PBEsol+D3(BJ) run on GaAl2N3 [P3m1] finished: computed widest gap near the Fermi level = 2.992 eV, computed gap between filled and empty levels = 2.992 eV; vs expt.: GaAl2N3 (alloy, P63mc): band gap = 4.87 eV (film, optical transmittance and reflectance)
PBE+D3(BJ) run on BaBrI, freestanding sheet finished: computed widest gap near the Fermi level = 4.648 eV, computed gap between filled and empty levels = 4.648 eV
PBEsol+D3 run on GeS, Ge-site Pb (Pb_Ge) in a sheet, 1 in 16 finished: computed widest gap near the Fermi level = 1.618 eV, computed gap between filled and empty levels = 1.618 eV
RPBE run on willemite-II Si3N4, neutral Si-site vacancy (V_Si), 28-atom cell finished: computed widest gap near the Fermi level = 3.305 eV, computed gap between filled and empty levels = 0.000 eV; vs expt.: undoped Si3N4 (amorphous): band gap = 5.0 eV (stoichiometric)
HSE06 run on O3-NaCrO2 [R-3m] (remark: not the ground state) finished: computed widest gap near the Fermi level = 4.483 eV, computed gap between filled and empty levels = 4.483 eV, largest spin moment on one atom = 2.891 μB
B3LYP run on Ge3N4 [I-43d], neutral F interstitial, 28-atom cell finished: computed widest gap near the Fermi level = 2.669 eV, computed gap between filled and empty levels = 0.000 eV, net spin moment of the cell = 1 μB, largest spin moment on one atom = 0.113 μB
PBE run on GaSc3N4 [Pmm2] finished: computed widest gap near the Fermi level = 1.141 eV, computed gap between filled and empty levels = 1.141 eV
PBEsol run on Cd3SSe2 [Cm], Cl substituting for S (site 1 of 2), 1 in 6 finished: computed widest gap near the Fermi level = 0.589 eV, computed gap between filled and empty levels = 0.000 eV